We ran PBEsol on hexagonal CuLaNi<sub>4</sub> (space group P-6m2) (under uniaxial strain of +1.5% in the [0001] direction, other dimensions fixed) (remark: doubtful) and found that its magnetic moment per atom is 0.08 μB/atom. We ran PBEsol on Heusler MnRu2Si (space group Fm-3m) (remark: not the ground state) and found that its density is 9.476 g/cm^3, its average nearest-neighbor distance ⟨d<sub>NN</sub>⟩ is 2.532 Å, its length of lattice vector a is 5.847 Å and its ⟨d⟩ from the Ru site to its 8 NNs is 2.532 Å. In the lab, MnRu2Si (Fm-3m) shows a = 5.887 Å (powder). We ran PBE+D3(BJ) on Sc₂HgSe₂Te₂ (space group R3m) and found that its volume per atom is 30.1 Å³ per atom. When cubic ruthenium monosilicide (space group P2<sub>1</sub>3) (using the CoSi cell parameters) is calculated with MS2, the calculated band gap is 0.34 eV.